{"compound": "monoclinic Ga6N5P", "space_group": "Cm, No. 8", "method": "GGA-PBE", "mean atomic volume [Å³/atom]": 13.1}
{"compound": "TaNbCr2Al2C2", "space_group": "P3m1", "method": "SevenNet-l3i5 (machine-learned potential)", "mean atomic volume [Å³/atom]": 13.2}
{"compound": "monoclinic Mg5Cd2O7", "space_group": "C2/m, No. 12", "system": "(001)-plane biaxial strain: -3%", "method": "PET-OMat-S (machine-learned potential)", "mean atomic volume [Å³/atom]": 10.5}
{"compound": "cubic LaIn3", "space_group": "Pm-3m, No. 221", "method": "PBE+D3", "mean atomic volume [Å³/atom]": 26.6}
{"compound": "CaCrO4", "space_group": "I41/amd", "system": "+1.5% biaxial strain in the (001) plane", "method": "GGA-PBE", "mean atomic volume [Å³/atom]": 14.5, "expt.": "unstrained CaCrO4 (I41/amd): volume 13.89 Å³/atom (diffraction)"}
{"compound": "cubic YGa3N4", "space_group": "Pm-3m, No. 221", "method": "GGA-PBE", "mean atomic volume [Å³/atom]": 11.5}
{"compound": "monoclinic ordered Hf0.5Ti0.5Si", "space_group": "P21/m, No. 11", "system": "(100)-plane biaxial strain: +1%", "method": "MACE-MPA-0 (machine-learned potential)", "mean atomic volume [Å³/atom]": 16.3}
{"compound": "Rh2As", "space_group": "Fm-3m", "method": "MACE-MPA-0 (machine-learned potential)", "mean atomic volume [Å³/atom]": 15.5}
{"compound": "trigonal ordered Ge0.625Si0.375", "space_group": "P3m1, No. 156", "system": "uniaxial [1-100] strain of -0.8%", "method": "GGA-PBEsol", "mean atomic volume [Å³/atom]": 21.7}
{"compound": "orthorhombic BaSr2Zr3O9", "space_group": "Cmmm, No. 65", "method": "rigid-ion Morse (force field)", "mean atomic volume [Å³/atom]": 14.5}
{"compound": "LuIn3", "space_group": "Pm-3m", "method": "WC", "mean atomic volume [Å³/atom]": 23.3, "expt.": "volume 23.59 Å³/atom (diffraction)"}
{"compound": "Li2PdI6", "space_group": "I4/mmm", "system": "at 0.5 GPa", "method": "LDA", "mean atomic volume [Å³/atom]": 31.3}
{"compound": "orthorhombic HfNbO4", "space_group": "Cmmm, No. 65", "method": "r²SCAN", "mean atomic volume [Å³/atom]": 12.2}
{"compound": "monoclinic NiCu4", "space_group": "C2/m, No. 12", "system": "(001)-plane biaxial strain: +1.5%", "method": "PET-OMAD-S (machine-learned potential)", "mean atomic volume [Å³/atom]": 11.2}
{"compound": "cubic ordered Na0.25Li1.75O", "space_group": "P-43m, No. 215", "method": "MACE-MPA-0 (machine-learned potential)", "mean atomic volume [Å³/atom]": 9.2}
{"compound": "monoclinic Ti4CN3", "space_group": "C2/m, No. 12", "system": "(001)-plane biaxial strain: +1.2%", "method": "GGA-PBEsol", "mean atomic volume [Å³/atom]": 9.6}